Relaxed structures from a DFT study of Ni on Si's site in Si2ON2 (Cmc21)

They can include metastable forms and reference structures, such as a clean host or a free molecule. Learned potentials proposed many of the starting structures, and made any amorphous part.

A periodic cell (N32NiO16Si31, charge -4), relaxed in DD-RSH-CAM with forces of up to 0.18 eV/Å left:
80
Lattice="8.8846 -5.5009 0 -8.8846 -5.5009 0 0 -5.5009 -9.712" pbc="T T T"
Si 2.905 -12.963 -9.686
Si -2.923 -12.938 -9.698
Si -1.581 -10.176 -9.694
Si 1.618 -10.18 -9.689
Si -2.863 -7.391 -9.696
O 4.483 -12.503 -9.57
Si 7.368 -10.13 -9.642
O -4.462 -12.601 -9.529
O 0.001 -9.926 -9.514
O -0.098 -15.218 -9.27
N 2.534 -8.962 -8.965
N -2.617 -14.443 -8.942
N 2.687 -14.384 -8.925
N -1.984 -11.68 -8.937
N 1.986 -11.68 -8.932
N 6.926 -11.677 -8.908
N -2.484 -8.917 -8.927
N 1.834 -6.415 -8.805
Si -1.543 -11.817 -7.283
Si 1.624 -11.819 -7.26
Si -6 -9.072 -7.327
Si -2.878 -9.071 -7.253
Si 2.828 -9.038 -7.283
Si 5.972 -9.046 -7.273
Si -1.575 -6.29 -7.254
Si 1.527 -6.307 -7.249
O 0.023 -12.068 -7.073
O 4.414 -9.254 -6.981
O -4.416 -9.366 -6.936
O -0.049 -6.532 -6.856
N -2.424 -13.068 -6.502
N 2.475 -13.089 -6.486
N -6.894 -10.317 -6.499
N -1.943 -10.32 -6.511
N 2.009 -10.332 -6.481
N 6.835 -10.313 -6.485
N -2.465 -7.572 -6.498
N 2.423 -7.567 -6.482
Si 2.908 -7.4 -4.885
Si 1.579 -4.692 -4.866
Si -1.501 -10.175 -4.848
Si -6.032 -7.46 -4.826
Si -2.859 -7.451 -4.835
Si 6.041 -7.392 -4.845
Si -1.597 -4.668 -4.841
Si 1.667 -10.197 -4.747
O 0.06 -9.889 -4.705
O 4.484 -7.032 -4.692
O -4.427 -7.236 -4.62
O -0.017 -4.421 -4.645
N 2.655 -8.893 -4.187
N -1.942 -11.657 -4.076
N 2.017 -11.727 -4.066
N -6.4 -8.979 -4.095
N -2.39 -8.923 -4.067
N 6.406 -8.902 -4.068
N -2.008 -6.161 -4.067
N 1.974 -6.181 -4.084
Si 2.805 -9.02 -2.466
Si -2.828 -9.114 -2.406
Si -1.587 -6.324 -2.406
Si 1.594 -6.322 -2.414
Si 7.375 -6.333 -2.399
Si -2.91 -3.557 -2.399
Si 2.886 -3.61 -2.433
O 0.012 -12.235 -2.298
O -4.404 -9.419 -2.281
Si -7.28 -6.208 -2.265
N 1.547 -10.015 -2.232
O 4.411 -9.325 -2.2
O -0.007 -6.558 -2.238
N -6.387 -7.659 -1.714
N 2.54 -7.502 -1.675
N 1.972 -4.838 -1.655
N -1.948 -10.352 -1.624
N -2.462 -7.595 -1.649
N 6.437 -7.583 -1.645
N -2.007 -4.829 -1.644
Ni -7.173 -5.004 -0.354
Si 2.8 -1.798 -0.061

A periodic cell (N32NiO16Si31, charge +2, net moment 2 μB), relaxed in DD-RSH-CAM:
80
Lattice="8.8846 -5.5009 0 -8.8846 -5.5009 0 0 -5.5009 -9.712" pbc="T T T"
Si -2.892 -12.903 -9.704
Si -1.568 -10.195 -9.702
Si 7.175 -10.138 -9.692
O 4.488 -12.677 -9.549
O -4.481 -12.57 -9.512
O 0.008 -9.933 -9.493
O -0.185 -15.194 -9.416
N -2.621 -14.412 -8.937
N 2.539 -14.351 -8.889
N -6.895 -11.771 -8.908
N -1.99 -11.674 -8.93
N 1.982 -11.703 -8.947
N 6.895 -11.66 -8.943
N 2.478 -8.971 -8.947
N -2.429 -8.922 -8.939
Si -1.576 -11.827 -7.271
Si 1.563 -11.835 -7.277
Si -2.809 -9.069 -7.276
Si 2.864 -9.098 -7.266
Si 5.984 -9.057 -7.255
Si -1.601 -6.299 -7.284
Si -5.952 -9.065 -7.181
Si 1.563 -6.347 -7.186
O 0 -12.12 -7.09
O -4.399 -9.365 -7.107
O -0.004 -6.572 -7.138
O 4.42 -9.342 -7.011
N -2.474 -13.07 -6.503
N 2.471 -13.082 -6.512
N -6.879 -10.336 -6.518
N -1.944 -10.326 -6.506
N 1.959 -10.342 -6.527
N 6.896 -10.316 -6.517
N -2.45 -7.573 -6.512
N 2.464 -7.597 -6.505
Si 1.565 -10.189 -4.871
Si -5.997 -7.441 -4.858
Si -2.853 -7.424 -4.85
Si 2.89 -7.429 -4.855
Si -1.582 -4.679 -4.856
Si -1.567 -10.174 -4.841
Si 6.033 -7.426 -4.84
Si 1.567 -4.687 -4.845
O -4.436 -7.173 -4.652
O 0.002 -4.423 -4.672
O 0.01 -9.91 -4.612
O 4.451 -7.17 -4.62
N -1.97 -11.667 -4.079
N 1.963 -11.704 -4.132
N -6.421 -8.933 -4.099
N -2.457 -8.916 -4.084
N 2.482 -8.936 -4.112
N 6.438 -8.92 -4.081
N -1.98 -6.167 -4.083
N 1.977 -6.187 -4.1
Si 2.965 -9.011 -2.499
Si -7.328 -6.413 -2.509
Si -2.877 -9.053 -2.431
Si -1.581 -6.329 -2.424
Si 1.551 -6.333 -2.447
Si 7.287 -6.29 -2.418
Si -2.81 -3.575 -2.421
Si 2.868 -3.613 -2.449
O 0.005 -11.979 -2.177
O -4.453 -9.325 -2.216
O 4.482 -9.35 -2.186
O -0.005 -6.619 -2.22
N 2.069 -10.367 -1.771
N -6.448 -7.604 -1.67
N -2.488 -7.567 -1.65
N 2.463 -7.596 -1.674
N 6.469 -7.586 -1.658
N 1.981 -4.855 -1.665
N -1.957 -4.836 -1.651
N -2.024 -10.318 -1.649
Si 2.933 -7.342 -0.045
Ni -7.465 -4.656 -0.024
Si 1.561 -4.71 -0.009
Si 2.908 -2.039 -0.035
Si -2.81 -1.94 -0.003

A periodic cell (N32NiO16Si31, net moment 2 μB), relaxed in DD-RSH-CAM with forces of up to 0.18 eV/Å left:
80
Lattice="8.8846 -5.5009 0 -8.8846 -5.5009 0 0 -5.5009 -9.712" pbc="T T T"
Si -2.91 -12.918 -9.709
Si 2.919 -12.924 -9.708
Si -1.573 -10.188 -9.695
Si 1.581 -10.205 -9.708
Si 7.215 -10.144 -9.686
Si 2.842 -7.455 -9.698
Si -2.84 -7.421 -9.706
O -4.478 -12.603 -9.556
O 4.484 -12.58 -9.581
Ni -7.373 -10.134 -9.631
O 0.006 -9.931 -9.496
O -0.173 -15.213 -9.433
N 1.983 -11.695 -8.956
N 2.502 -8.972 -8.954
N -2.623 -14.425 -8.94
N 2.634 -14.382 -8.914
N -1.995 -11.679 -8.937
N 6.91 -11.669 -8.932
N -2.461 -8.921 -8.937
N 1.932 -6.283 -8.919
Si 1.579 -11.854 -7.296
Si -1.57 -11.83 -7.281
Si -5.957 -9.074 -7.271
Si -2.835 -9.064 -7.264
Si 2.85 -9.087 -7.278
Si 5.974 -9.061 -7.263
Si -1.571 -6.298 -7.274
Si 1.572 -6.335 -7.279
O 0.003 -12.119 -7.088
O -4.393 -9.345 -6.987
O 4.413 -9.331 -6.992
O -0.006 -6.551 -7.022
N -2.473 -13.07 -6.51
N 2.481 -13.088 -6.516
N 1.961 -10.35 -6.531
N -6.871 -10.338 -6.526
N -1.935 -10.324 -6.515
N 6.881 -10.315 -6.512
N -2.444 -7.568 -6.508
N 2.435 -7.603 -6.507
Si 1.576 -10.204 -4.875
Si -6.002 -7.457 -4.871
Si -2.855 -7.426 -4.852
Si 2.863 -7.435 -4.871
Si -1.572 -4.678 -4.86
Si 1.582 -4.693 -4.875
Si -1.566 -10.18 -4.849
Si 6.018 -7.429 -4.849
O 0.008 -4.424 -4.669
O 0.012 -9.93 -4.617
O -4.435 -7.178 -4.637
O 4.437 -7.183 -4.639
N -1.992 -11.666 -4.082
N 1.97 -11.711 -4.129
N -6.425 -8.937 -4.094
N -2.443 -8.916 -4.084
N 2.471 -8.94 -4.109
N 6.443 -8.916 -4.081
N -1.983 -6.163 -4.08
N 1.979 -6.185 -4.093
Si 2.939 -9.017 -2.48
Si -7.324 -6.4 -2.491
Si -2.874 -9.06 -2.429
Si -1.574 -6.327 -2.421
Si 1.573 -6.327 -2.433
Si 7.283 -6.296 -2.419
Si -2.821 -3.572 -2.42
Si 2.861 -3.588 -2.437
O -0.006 -12.005 -2.231
O -4.451 -9.324 -2.242
O 4.475 -9.35 -2.216
O 0.002 -6.603 -2.228
N 2.047 -10.362 -1.766
N -6.441 -7.592 -1.668
N -2.472 -7.573 -1.655
N 2.467 -7.592 -1.669
N 6.465 -7.59 -1.653
N 1.977 -4.84 -1.663
N -2.03 -10.329 -1.649
N -1.963 -4.834 -1.649

A periodic cell (N32NiO16Si31, charge +1, net moment 1 μB), relaxed in DD-RSH-CAM with forces of up to 0.13 eV/Å left:
80
Lattice="8.8846 -5.5009 0 -8.8846 -5.5009 0 0 -5.5009 -9.712" pbc="T T T"
Ni 1.471 -15.565 -9.684
Si -2.899 -12.915 -9.708
Si -1.579 -10.195 -9.7
Si 7.179 -10.154 -9.697
O 4.47 -12.609 -9.571
O -4.484 -12.576 -9.525
O -0.001 -9.934 -9.497
O -0.199 -15.231 -9.435
N 1.976 -11.708 -8.956
N 2.468 -8.97 -8.952
N -2.638 -14.427 -8.946
N 2.619 -14.405 -8.915
N -6.906 -11.769 -8.915
N -1.996 -11.682 -8.935
N 6.887 -11.676 -8.947
N -2.462 -8.929 -8.94
Si 1.565 -11.86 -7.295
Si -1.576 -11.836 -7.277
Si -5.952 -9.071 -7.262
Si -2.83 -9.074 -7.268
Si 2.85 -9.107 -7.273
Si 5.975 -9.069 -7.265
Si -1.595 -6.307 -7.294
Si 1.567 -6.344 -7.2
O -0.004 -12.132 -7.089
O -0.003 -6.58 -7.135
O -4.394 -9.353 -7.003
O 4.41 -9.348 -7.007
N -2.481 -13.079 -6.513
N 2.474 -13.094 -6.521
N 1.947 -10.354 -6.534
N -6.865 -10.346 -6.526
N -1.939 -10.332 -6.514
N 6.89 -10.324 -6.522
N -2.438 -7.578 -6.511
N 2.452 -7.609 -6.506
Si 1.565 -10.208 -4.876
Si -6 -7.455 -4.876
Si -2.857 -7.432 -4.855
Si 2.878 -7.443 -4.857
Si -1.576 -4.687 -4.864
Si 1.58 -4.696 -4.863
Si -1.571 -10.186 -4.848
Si 6.026 -7.437 -4.849
O 0.007 -4.436 -4.685
O 0.006 -9.926 -4.612
O -4.437 -7.177 -4.646
O 4.445 -7.188 -4.631
N -1.984 -11.677 -4.085
N 1.961 -11.718 -4.133
N -6.424 -8.94 -4.1
N -2.458 -8.925 -4.088
N 2.473 -8.949 -4.116
N 6.442 -8.928 -4.086
N -1.98 -6.173 -4.086
N 1.977 -6.194 -4.098
Si 2.945 -9.026 -2.491
Si -7.339 -6.409 -2.505
Si -2.884 -9.063 -2.435
Si -1.582 -6.334 -2.424
Si 1.56 -6.344 -2.438
Si 7.274 -6.304 -2.421
Si -2.823 -3.584 -2.426
Si 2.853 -3.611 -2.449
O -0.012 -12.007 -2.204
O 4.473 -9.366 -2.216
O -4.463 -9.319 -2.224
O -0.007 -6.62 -2.226
N 2.048 -10.373 -1.773
N -2.045 -10.334 -1.656
N -6.459 -7.606 -1.669
N -2.489 -7.575 -1.655
N 2.453 -7.611 -1.67
N 6.453 -7.599 -1.66
N 1.969 -4.854 -1.668
N -1.964 -4.842 -1.652
Si 2.91 -7.428 -0.004
Si 1.561 -4.727 -0.005
Si 2.894 -2.029 -0.031
Si -2.851 -1.938 -0.004

A periodic cell (N32NiO16Si31, charge +1, net moment 3 μB), relaxed in DD-RSH-CAM with forces of up to 0.18 eV/Å left:
80
Lattice="8.8846 -5.5009 0 -8.8846 -5.5009 0 0 -5.5009 -9.712" pbc="T T T"
Si -2.924 -12.903 -9.702
Si -1.565 -10.198 -9.699
Si 7.173 -10.113 -9.659
O 4.49 -12.659 -9.583
O -4.5 -12.532 -9.53
O 0.014 -9.943 -9.489
O -0.27 -15.134 -9.285
N 1.984 -11.715 -8.951
N 2.493 -8.982 -8.955
N 2.604 -14.372 -8.902
N -1.997 -11.679 -8.931
N 6.873 -11.658 -8.934
N -2.431 -8.922 -8.938
N 6.164 -8.919 -8.942
N 1.965 -6.29 -8.915
Si -1.575 -11.833 -7.275
Si 1.566 -11.849 -7.283
Si -2.805 -9.067 -7.271
Si 2.85 -9.094 -7.268
Si 5.957 -9.054 -7.254
Si -1.599 -6.29 -7.288
Si -5.946 -9.075 -7.209
Si 1.557 -6.34 -7.223
O 0 -12.125 -7.09
O -4.386 -9.365 -7.072
O -0.013 -6.57 -7.117
O 4.4 -9.337 -6.962
N -2.479 -13.068 -6.503
N 2.473 -13.093 -6.517
N -6.862 -10.346 -6.521
N -1.933 -10.327 -6.506
N 1.949 -10.348 -6.535
N 6.876 -10.312 -6.514
N -2.441 -7.572 -6.507
N 2.447 -7.597 -6.507
Si 1.577 -10.2 -4.872
Si -6.002 -7.453 -4.865
Si 2.887 -7.436 -4.865
Si -1.58 -4.678 -4.862
Si 1.575 -4.698 -4.858
Si -1.557 -10.175 -4.839
Si -2.852 -7.428 -4.848
Si 6.037 -7.42 -4.838
O -4.436 -7.185 -4.653
O 0.006 -4.434 -4.682
O 0.02 -9.909 -4.613
O 4.453 -7.163 -4.63
N -1.964 -11.664 -4.071
N 1.96 -11.719 -4.14
N -6.421 -8.944 -4.102
N -2.448 -8.917 -4.079
N 2.499 -8.943 -4.124
N 6.455 -8.911 -4.08
N -1.985 -6.163 -4.08
N 1.979 -6.193 -4.102
Si 2.97 -9.031 -2.5
Si -7.299 -6.391 -2.496
Si -2.876 -9.059 -2.422
Si -1.582 -6.331 -2.42
Si 1.559 -6.346 -2.448
Si 7.308 -6.275 -2.405
Si -2.793 -3.564 -2.421
Si 2.863 -3.616 -2.449
O 0.024 -11.959 -2.187
O -4.454 -9.333 -2.231
O 4.505 -9.324 -2.206
O -0.005 -6.624 -2.229
N 2.145 -10.39 -1.785
N -6.451 -7.62 -1.675
N 2.466 -7.607 -1.68
N 6.499 -7.584 -1.653
N 1.978 -4.864 -1.668
N -1.946 -4.833 -1.651
N -2.027 -10.315 -1.634
N -2.498 -7.563 -1.648
Ni 1.389 -10.089 -0.058
Si 2.932 -7.373 -0.041
Si 1.573 -4.721 -0.008
Si 2.884 -2.017 -0.029
Si -2.811 -1.932 -0.003

A periodic cell (N32NiO16Si31, charge +2, net moment 4 μB), relaxed in HSE06 with forces of up to 0.19 eV/Å left:
80
Lattice="8.8846 -5.5009 0 -8.8846 -5.5009 0 0 -5.5009 -9.712" pbc="T T T"
O -4.493 -12.583 -9.479
O 4.479 -12.595 -9.521
O -0.001 -9.886 -9.451
O -0.274 -15.045 -9.339
N 1.95 -11.717 -8.961
N 6.927 -11.695 -8.968
N -2.487 -8.955 -8.96
N 2.485 -8.973 -8.97
N -2.61 -14.421 -8.947
N 2.579 -14.403 -8.923
N -6.924 -11.718 -8.938
N -1.965 -11.703 -8.947
Si 1.566 -11.857 -7.285
Si -1.563 -11.841 -7.273
Si -2.831 -9.092 -7.282
Si 2.846 -9.106 -7.29
Si -1.576 -6.335 -7.294
Si -5.963 -9.087 -7.216
Si 5.989 -9.088 -7.194
Si 1.581 -6.342 -7.224
O 0 -12.198 -7.064
O 4.425 -9.436 -7.076
O 0.008 -6.649 -7.106
O -4.406 -9.438 -7.049
N -2.501 -13.076 -6.519
N 2.508 -13.08 -6.525
N -6.912 -10.332 -6.527
N -1.912 -10.329 -6.526
N 1.928 -10.34 -6.541
N 6.939 -10.332 -6.529
N -2.484 -7.577 -6.537
N 2.512 -7.59 -6.531
Si -1.56 -10.17 -4.85
Si 1.563 -10.183 -4.868
Si -6.004 -7.435 -4.855
Si -2.871 -7.426 -4.866
Si 2.89 -7.429 -4.859
Si -1.56 -4.686 -4.851
Si 1.574 -4.686 -4.852
Si 6.025 -7.425 -4.839
O 0.007 -9.838 -4.582
O -4.441 -7.099 -4.615
O 4.453 -7.106 -4.602
O 0.008 -4.36 -4.63
N -1.929 -11.687 -4.104
N 1.923 -11.708 -4.131
N 2.522 -8.952 -4.127
N -6.384 -8.948 -4.111
N -2.507 -8.936 -4.107
N 6.397 -8.945 -4.106
N -1.942 -6.193 -4.109
N 1.943 -6.202 -4.114
Si -2.909 -9.078 -2.451
Si 2.94 -9.052 -2.478
Si -7.33 -6.379 -2.478
Si -1.562 -6.353 -2.443
Si 1.556 -6.359 -2.449
Si 7.292 -6.329 -2.436
Si -2.834 -3.607 -2.435
Si 2.847 -3.614 -2.446
O -4.472 -9.387 -2.163
O 4.472 -9.422 -2.163
O -0.002 -6.71 -2.195
O -0.007 -12.033 -2.133
N 2.034 -10.357 -1.731
N -2.029 -10.34 -1.676
N -6.438 -7.6 -1.683
N -2.52 -7.575 -1.683
N 2.501 -7.593 -1.689
N 6.434 -7.606 -1.682
N -1.93 -4.853 -1.673
N 1.929 -4.854 -1.686
Ni 1.398 -10.084 -0.018
Si 2.917 -7.377 -0.039
Si -2.921 -7.346 -0.046
Si -1.565 -4.693 -0.005
Si 1.553 -4.715 -0.018
Si 7.214 -4.706 -0.029
Si -2.841 -1.962 -0.021
Si 2.854 -1.999 -0.036

A periodic cell (N32NiO16Si31, charge +1, net moment 5 μB), relaxed in HSE06 with forces of up to 0.17 eV/Å left:
80
Lattice="8.8846 -5.5009 0 -8.8846 -5.5009 0 0 -5.5009 -9.712" pbc="T T T"
Si -2.913 -12.903 -9.711
Si -1.562 -10.189 -9.707
Si 7.196 -10.125 -9.699
O 4.485 -12.589 -9.526
O -4.486 -12.498 -9.498
O -0.199 -15.107 -9.394
O 0.013 -9.877 -9.448
N 1.957 -11.713 -8.955
N 6.935 -11.668 -8.961
N 2.522 -8.976 -8.962
N -2.469 -8.931 -8.953
N 6.194 -8.934 -8.957
N 2.605 -14.405 -8.924
N -6.916 -11.735 -8.928
N -1.96 -11.689 -8.949
Si 1.563 -11.854 -7.281
Si -1.57 -11.843 -7.281
Si -2.816 -9.079 -7.278
Si 2.862 -9.101 -7.27
Si 5.967 -9.072 -7.262
Si -1.583 -6.306 -7.295
Si -5.952 -9.083 -7.222
Si 1.573 -6.338 -7.226
O -0.001 -12.196 -7.056
O 0.001 -6.633 -7.088
O -4.393 -9.424 -7.035
O 4.412 -9.412 -6.943
N -2.51 -13.066 -6.522
N 2.511 -13.078 -6.525
N -6.901 -10.329 -6.529
N -1.901 -10.322 -6.524
N 1.917 -10.335 -6.541
N 6.922 -10.311 -6.533
N -2.475 -7.565 -6.529
N 2.493 -7.585 -6.52
Si 1.566 -10.184 -4.865
Si -6.002 -7.437 -4.856
Si -2.862 -7.418 -4.859
Si 2.888 -7.423 -4.855
Si -1.576 -4.671 -4.864
Si 1.569 -4.684 -4.858
Si -1.559 -10.166 -4.846
Si 6.024 -7.417 -4.847
O 0.011 -9.839 -4.576
O -4.438 -7.107 -4.616
O 4.45 -7.095 -4.595
O 0.003 -4.362 -4.642
N -1.936 -11.676 -4.095
N 1.932 -11.708 -4.132
N -6.394 -8.946 -4.109
N -2.494 -8.925 -4.1
N 2.521 -8.947 -4.126
N 6.408 -8.925 -4.098
N -1.952 -6.174 -4.099
N 1.942 -6.194 -4.106
Si 2.943 -9.051 -2.476
Si -7.314 -6.377 -2.473
Si -2.891 -9.066 -2.434
Si 1.555 -6.355 -2.439
Si -1.574 -6.341 -2.428
Si 7.303 -6.299 -2.421
Si -2.82 -3.582 -2.426
Si 2.856 -3.61 -2.445
O 0.007 -12.04 -2.152
O -4.463 -9.388 -2.194
O 4.483 -9.394 -2.17
O -0.005 -6.694 -2.195
N 2.061 -10.364 -1.74
N -2.005 -10.316 -1.665
N -6.431 -7.604 -1.674
N -2.521 -7.562 -1.668
N 2.502 -7.591 -1.684
N 6.447 -7.583 -1.673
N -1.919 -4.83 -1.668
N 1.94 -4.849 -1.681
Ni 1.444 -10.107 -0.025
Si 2.925 -7.378 -0.033
Si 1.57 -4.706 -0.009
Si 2.888 -1.989 -0.026
Si -2.822 -1.928 -0.011

A periodic cell (N32NiO16Si31, charge +1, net moment 5 μB), relaxed in DD-RSH-CAM with forces of up to 0.14 eV/Å left:
80
Lattice="8.8846 -5.5009 0 -8.8846 -5.5009 0 0 -5.5009 -9.712" pbc="T T T"
Si -2.921 -12.913 -9.705
Si -1.567 -10.205 -9.702
Si 7.163 -10.119 -9.682
O 4.501 -12.651 -9.576
O -4.497 -12.547 -9.534
O 0.011 -9.95 -9.487
O -0.271 -15.122 -9.374
N 2.487 -8.978 -8.95
N 2.624 -14.368 -8.896
N -6.889 -11.766 -8.907
N -1.997 -11.686 -8.934
N 1.989 -11.712 -8.948
N 6.885 -11.659 -8.941
N -2.429 -8.927 -8.939
N 6.172 -8.927 -8.943
Si -1.575 -11.838 -7.277
Si 1.568 -11.845 -7.281
Si -2.801 -9.067 -7.272
Si 2.85 -9.093 -7.265
Si 5.958 -9.059 -7.258
Si -1.588 -6.291 -7.293
Si -5.939 -9.068 -7.201
Si 1.576 -6.336 -7.216
O 0.002 -12.13 -7.094
O -4.381 -9.356 -7.06
O 0.003 -6.559 -7.13
O 4.4 -9.347 -6.967
N -2.479 -13.073 -6.505
N 2.474 -13.088 -6.51
N -6.862 -10.338 -6.516
N -1.932 -10.331 -6.512
N 1.948 -10.345 -6.528
N 6.882 -10.315 -6.518
N -2.429 -7.572 -6.51
N 2.452 -7.596 -6.5
Si 1.575 -10.195 -4.864
Si -6.005 -7.448 -4.857
Si -2.852 -7.433 -4.854
Si 2.888 -7.433 -4.857
Si -1.58 -4.684 -4.862
Si 1.575 -4.692 -4.855
Si -1.56 -10.178 -4.845
Si 6.035 -7.425 -4.84
O -4.436 -7.183 -4.657
O 0.004 -4.437 -4.681
O 0.015 -9.906 -4.613
O 4.454 -7.166 -4.625
N -1.964 -11.668 -4.079
N 1.961 -11.713 -4.132
N -6.43 -8.938 -4.094
N -2.456 -8.924 -4.083
N 2.492 -8.936 -4.115
N 6.45 -8.919 -4.084
N -1.983 -6.171 -4.084
N 1.981 -6.187 -4.097
Si 2.961 -9.031 -2.491
Si -7.309 -6.38 -2.489
Si -2.889 -9.061 -2.428
Si -1.58 -6.336 -2.423
Si 1.561 -6.347 -2.443
Si 7.298 -6.284 -2.412
Si -2.799 -3.572 -2.423
Si 2.85 -3.606 -2.442
O 0.013 -11.951 -2.195
O -4.468 -9.316 -2.23
O 4.498 -9.331 -2.207
O -0.003 -6.628 -2.23
N 2.122 -10.378 -1.772
N -6.468 -7.614 -1.666
N -2.492 -7.57 -1.652
N 2.476 -7.599 -1.675
N 6.497 -7.593 -1.655
N 1.974 -4.862 -1.665
N -1.95 -4.839 -1.653
N -2.061 -10.331 -1.646
Ni 1.404 -10.094 -0.015
Si 2.943 -7.368 -0.036
Si 1.572 -4.719 -0.004
Si 2.881 -2.015 -0.026
Si -2.804 -1.936 -0.004
